First-principles data

We ran PBEsol, quasi-harmonic to first order on monoclinic Ga<sub>2</sub>O<sub>3</sub> and found that its average linear thermal expansion coefficient at 300 K (PBEsol) is 5.5 10⁻⁶/K, its DFT-PBEsol average linear TEC in the range 300–1000 K is 7.0 10⁻⁶/K, its average Grüneisen parameter at 300 K (PBEsol) is 0.92 and its PBEsol temperature derivative of pressure at constant volume at 300 K is 2.69 MPa/K. In experiments on it, the linear thermal expansion coefficient is 3.65 10⁻⁶/K (295 K, powder X-ray diffraction). When AgMg<sub>2</sub>InTe<sub>4</sub> [I-42m] is calculated with G₀W₀@r²SCAN, with spin-orbit coupling where it matters, averaged at 300 K, over all directions, the G₀W₀ mean hole effective mass m<sub>h</sub>* is 0.671 m₀. When Ba<sub>3</sub>P<sub>6</sub>O<sub>6</sub>N<sub>8</sub> [P-3] is calculated with a calculation of effective masses (r²SCAN on HSE06's structure, without spin-orbit coupling), the DOS effective mass of electrons m<sub>de</sub> is 2.47 m₀, the m*<sub>DOS</sub>,h is 3.22 m₀, the direction-averaged hole mass is 1.37 m₀, the smallest vertical gap to the next band up among states near the conduction band edge is 0.23 eV, the effective electron mass m<sub>n</sub>* in the direction of lowest mass is 1.27 m₀ and the m*<sub>e</sub> along the heaviest axis is 1.50 m₀. When DyRhSi [Pnma] is calculated with r2SCAN, the formation enthalpy is -1.12 eV atom⁻¹. We ran DD-r²SCANH with spin-orbit coupling on Tl<sub>3</sub>TaSe<sub>4</sub> [I-43m] and found that its calculated band-gap energy is 2.67 eV. We ran r2SCAN on the (011) surface of ZrTi3N [Cmcm] and found that its work function is 3.86 eV. We ran HSE06 on MnInAlS<sub>4</sub> [Pnma] and found that its calculated direct gap E<sub>g</sub>^dir is 1.78 eV. When Ga2BiP [I-42d] is calculated with r²SCANh, the formation enthalpy is -0.24 eV atom⁻¹. We ran G₀W₀@r²SCAN on Ca<sub>2</sub>AlGe [Amm2] and found that its G0W0 quasiparticle lifetime of electrons 2 eV above the Fermi level is 4.8 fs, its mean free path for inelastic scattering of 2 eV electrons at the G0W0 level is 2.0 nm, its mean free path for inelastic scattering of 5 eV electrons at the G0W0 level is 0.5 nm, its G0W0 quasiparticle lifetime of holes 2 eV below the Fermi level is 3.0 fs and its hole λ<sub>inel</sub> (2 eV, G₀W₀) is 1.5 nm. When Cu2CdSiTe2S2 [C2] is calculated with phonons at Γ and the response to a field (r²SCAN), the static dielectric constant used in AMSET is 11.4 and the effective polar-mode energy E<sub>po</sub> is 24 meV. We ran r2SCAN on Mg<sub>2</sub>ZnSeS<sub>2</sub> [Cmc2<sub>1</sub>] and found that its optical dielectric constant calculated with r2SCAN is 4.44. We ran r2SCAN on Ho<sub>3</sub>GeSe<sub>2</sub> [Immm] and found that its bulk modulus B<sub>0</sub> is 80 GPa.